DFT results

Crystal, Space group, System, Theory, Remark, Result, lab value
Nb2RuMo4, R3m, -, SevenNet-l3i5 (machine-learned potential), -, bulk modulus 227 GPa, -
EuMnSbF, "Pmmn, No. 59", under 3 GPa, PBEsol, -, largest spin moment on one atom 6.635 μB, -
Pb2SnSe2Te, "P-3m1, No. 164", +4.5% isotropic strain within the (10-10) plane, r2SCAN, -, lowest optical phonon at the zone centre (negative if imaginary) -74.00 cm⁻¹, -
TaMoRu3Pt3 intermetallic, "P-6m2, No. 187", -, PBEsol, -, volume 14.5 Å³ per atom, -
KTiF2Br2, "P4/mmm, No. 123", -, r2SCAN, -, lattice constant a 3.942 Å; lattice constant c 8.851 Å; density 3.439 g/cm³; mean distance to the nearest neighbour 2.406 Å; mean distance from Br to its nearest neighbour 2.593 Å, -
CaSb2SnO6, R3, +1.5% shear strain between [1-100] and [0001], r2SCAN, -, static dielectric constant 7.8, -
Lu2HfZrN2O4, "C2, No. 5", -, HSE06, -, computed band gap 3.65 eV, -
Mg2Zn3STe4, "R3m, No. 160", -, rev-vdW-DF2, -, electron effective mass 0.11 electron masses, -
cadmium beryllium sulfide Cd4BeS5, "I-4m2, No. 119", -, PBEsol, -, lowest optical phonon at the zone centre (negative if imaginary) 40.66 cm⁻¹, -
MgSe, Cmc21, -, PBEsol, -, computed band gap 2.52 eV, "MgSe (zincblende, F-43m): band gap 4.0 eV"
CaZn2As2, P-3m1, on the lattice of CaCd2As2, PBEsol, without LO-TO splitting, highest zone-center phonon 181 cm⁻¹, -
Zn8SeTe7, "P-4m2, No. 115", -, r²SCAN+D3(BJ)-ATM, -, hole mass (harmonic mean over directions) 0.234 m_e, -
strontium ruthenium thallium oxide Sr2RuTlO6, "Fm-3m, No. 225", -, PBEsol+DMFT, not the ground state, largest lasting moment of a d shell in the paramagnet 2.405 μB; largest instantaneous moment of a d shell 2.716 μB, -
Au2CdSiS3Te, Cm, -, PET-MAD-S 1.6 (machine-learned potential), -, shear modulus (Hill average) 13.98 GPa; Young's modulus (Hill average) 36.94 GPa; Poisson's ratio (Hill average) 0.321; longitudinal speed of sound in a polycrystal 2.835 km/s; transverse speed of sound in a polycrystal 1.455 km/s; elastic Debye temperature 168.6 K, -
RhAg5 intermetallic, "P4/mmm, No. 123", -, SevenNet-l3i5 (machine-learned potential), -, lowest optical phonon at the zone centre (negative if imaginary) 51.37 cm⁻¹, -
TiO2-II, Pbcn, -, PET-MAD-S 1.6 (machine-learned potential), -, volume 10.2 Å³ per atom, TiO2 (P42/mnm): volume 10.41 Å³/atom (diffraction)
wurtzite AlP, P63mc, at 0.5 GPa, PBEsol on HSE06 bands with spin–orbit coupling, -, electron mobility at 300 K (mean over directions) 329.1 cm²/(V s); electron mobility at 300 K (in the basal plane) 427.9 cm²/(V s); electron mobility at 300 K (along c) 131.4 cm²/(V s); hole mobility at 300 K (mean over directions) 108.2 cm²/(V s); hole mobility at 300 K (in the basal plane) 120.2 cm²/(V s); hole mobility at 300 K (along c) 84.29 cm²/(V s), "AlP (phase not stated) at ambient pressure: electron mobility 80 cm²/(V s) (300 K, maximum (intrinsic or purest) value), electron mobility 80 cm²/(V s) (300 K, Hall mobility, relatively pure samples)"
Ag5Sn intermetallic, "R32, No. 155", in the unit cell of Pd5Sn, r2SCAN, -, "resistivity times mean free path, ρλ (along c) 14.62 10⁻¹⁶ Ω m²", -
TiMoS3Te, "P3m1, No. 156", -, mBEEF, -, density of states within about 0.2 eV of the Fermi level 0.398 states/eV per atom; largest spin moment on one atom 0.091 μB, -
ReRh2, Cmcm, at 7.5 GPa, HSE06, without LO-TO splitting, highest zone-center phonon 277 cm⁻¹, -
Zr2AlSi2, Immm, -, r²SCAN+SOC, -, density of states within about 0.2 eV of the Fermi level 0.418 states/eV per atom, -
strontium magnesium copper arsenide SrMgCu2As2, "P-3m1, No. 164", -, HSE06, -, formation energy -0.71 eV per atom, -
barium selenide BaSe3, "P-42_1m, No. 113", uniaxial strain ∥ [100]: +1.2%, sX-LDA, -, computed smallest direct gap 1.563 eV, "unstrained BaSe3 (P-421m): smallest direct gap 1.7 eV (powder, optical absorption edge)"
zinc cadmium oxide ZnCd5O6, "R32, No. 155", -, OFR2, -, volume 14.7 Å³ per atom, -